First-principles data

[PBEsol+U] MgPb5ZnTe7 in R3m, #160, fixed MgCd5ZnTe7 cell: calculated Eg = 0.3 eV
[r2SCAN] SnPb3STe3 in Pmm2, #25: formation energy per atom = -0.5 eV/atom
[LDA] B3 beryllium selenide, (110) plane strained biaxially by +0.8%: volume = 17 Å3/atom
[RPA@r²SCAN] ScAgS2 in P3m1, #156: formation energy per atom = -1.5 eV/atom
[HSE06] α-AgGaO2 in R-3m, -3% uniaxial strain along [1-100]: calculated Eg = 2.0 eV; vs experiment: unstrained AgGaO2 (α, delafossite, R-3m): band gap = 2.38 eV
[r²SCAN+D3(BJ)] Ta2Se in P4/nmm, #129, under uniaxial strain of +1.6% in the [100] direction (remark: without LO-TO splitting): ω_max(Γ) = 220 cm^-1
[PBEsol] NaAlS2 in C2, #5: formation energy per atom = -1.2 eV/atom
[HSE06] NbVAl6 in P4/mmm, #123: calculated Eg = 0.0 eV
[r2SCAN] Rb2CaCl4 in I4/mmm, #139: formation energy per atom = -2.5 eV/atom
[r2SCAN] Sr3AsIBr2 in P4/mmm, #123: average ε∞ = 4.441, n_avg (long-wavelength limit, mean over directions) = 2.107
[WC] Sr2Y2AgAuSe6 in Amm2, #38 (remark: doubtful: it includes the strain energy of another functional's geometry): mixing enthalpy with respect to Cmcm SrYAgSe3 and Cmcm SrYAuSe3 = -0.404 meV/atom
[vdW-DF3-opt1] InGa3P4 in P3m1: formation energy per atom = -0.3 eV/atom
[HSE06] HfTi2V6Mn3 in Immm, #71, (001) plane strained biaxially by -2.4%: calculated Eg = 0.0 eV
[TM] Ti2S in P63/mmc: volume = 16 Å3/atom; vs experiment: Ti2S (Pnnm): volume = 14.72 Å³/atom (diffraction)
[SevenNet-l3i5 (machine-learned potential)] LaPdAu2 in R3m, #160: lowest optical phonon frequency at Γ (imaginary shown as negative) = 29.85 cm^-1
[PET-OMAD-S (machine-learned potential)] ZrSiC2 in Cm, #8: GH = 62.48 GPa, E_Hill = 166.4 GPa, isotropic Poisson ratio (VRH) = 0.332, polycrystalline P-wave velocity = 7.143 km/s, aggregate shear-wave velocity VS = 3.583 km/s, θD from elastic constants = 519.3 K
[LDA] CuAl2-type diiron boride: mean density of states in a window of roughly ±0.2 eV centred on EF = 0.742 states/eV per atom, near-EF spin polarization = -27.42 %, maximum local spin moment = 2.085 Bohr magnetons; vs experiment: ordered moment = 1.9 μB (tetragonal CuAl2-type, for Fe)
[r²SCANh] wurtzite zinc selenide in P6_3mc, #186, shear strain of +1.8% between the [11-20] and [1-100] directions: calculated Eg = 2.5 eV; vs experiment: unstrained ZnSe (wurtzite, P63mc): band gap = 2.83 eV (300 K)
[optB88-vdW] Sc3ZrTi2Co6 in Cmmm, #65: total magnetic moment per atom = 0.3 μB/atom
[PBEsol] calcium nitride hydride (Ca2NH) in P-3m1, #164: formation energy per atom = -0.8 eV/atom
[AM05] RhNiCuSn in F-43m, #216, fixed RhNiCuGa cell (remark: doubtful): mean density of states in a window of roughly ±0.2 eV centred on EF = 0.525 states/eV per atom, maximum local spin moment = 0.000 Bohr magnetons
[HSE12s] LuScCS in R3m (remark: doubtful): calculated Eg = 0.3 eV
[DD-PBE0] RbCdYBr5Cl in P1, +1% uniaxial strain along [001]: calculated Eg = 6.2 eV
[LDA] Pt4Pd6LiCu in I4/mmm, #139: mean density of states in a window of roughly ±0.4 eV centred on EF = 1.302 states/eV per atom
[r2SCAN] ScNb3Zr2 in P-62m, #189: volume = 21 Å3/atom
[PET-OMat-S (machine-learned potential)] GaY2BP4 in Pm, on the lattice of GaIn2BP4: lowest optical phonon frequency at Γ (imaginary shown as negative) = 39.50 cm^-1
[HSE06] ordered BaMgSe0.5S1.5 in Pmm2, #25, under uniaxial strain of +2% in the [001] direction: calculated Eg = 3.0 eV
[r²SCAN+rVV10] PbAt2 in P6_3mc, #186 (remark: without LO-TO splitting): ω_max(Γ) = 111 cm^-1
[HSE06] WAlS4 in P21/c: volume = 18 Å3/atom
[HSE06] CoAlCu in I4mm, #107: incompressibility = 162 GPa
[LDA] MgZr3 in I4/mmm, #139, (001) plane strained biaxially by +0.75% (remark: doubtful: the average over energy may be far from the value at the Fermi level itself, and can even change the other way): mean density of states in a window of roughly ±0.2 eV centred on EF = 0.852 states/eV per atom
[LDA] V5Ga in Cmmm, #65: mean density of states in a window of roughly ±0.2 eV centred on EF = 1.036 states/eV per atom